formula	space group	case	theory	remark	theoretical energy gap [eV]	expt.
rutile stannic oxide	-	-	GW (G₀W₀@PBE)	-	2.7	band gap 3.7 eV (n-type)
orthorhombic AlLaO₆Y₂	Pmn2₁	-	r2SCAN meta-GGA	-	4.3	-
tetragonal Cu₈Mg₃Pd	P4̄m2	+4.5% shear deformation between [100] and [001]	revPBE	-	0.0	-
α-silicon nitride	-	uniaxial strain ∥ [11̄00]: -1%	GFN1-xTB (tight binding)	-	5.2	unstrained Si3N4 (P31c): optical gap 5.6 eV (powder, diffuse reflectance edge)
hexagonal MoReS₈W₂	P6̄m2	-	r2SCAN+D3(BJ)	-	0.0	-
cubic BaClI	F4̄3m	-	HSE06@PBE	-	5.6	-
cubic NiSiTi	F4̄3m	-	LAK	-	0.9	-
cubic tin monotelluride	Fm3̄m	with the lattice vectors of GeTe	PBEsol+SOC	-	0.0	unstrained SnTe (rock salt, Fm-3m): band gap 0.18 eV
trigonal AlAs₃Ga₂	P3m1	biaxially strained by +3% in the (0001) plane, cell otherwise fixed	WC	doubtful: the gap is so narrow that the bands may be crossed or inverted	0.1	-
trigonal Bi₄GeTe₇	P3̄m1	(0001) biaxial strain, ε = -1.5%	HSE03	-	0.7	unstrained Bi4GeTe7 (P-3m1): band gap 0.21 eV (powder, temperature dependence of resistivity in the intrinsic region)
indium(III) iodide	-	ultrathin sheet	HSE06+D3(BJ)	-	2.8	-
Mg2CdZnSe4	P4/mmm	-2.25% biaxial strain in the (110) plane, other dimensions held	DFT (PBE)	-	0.0	-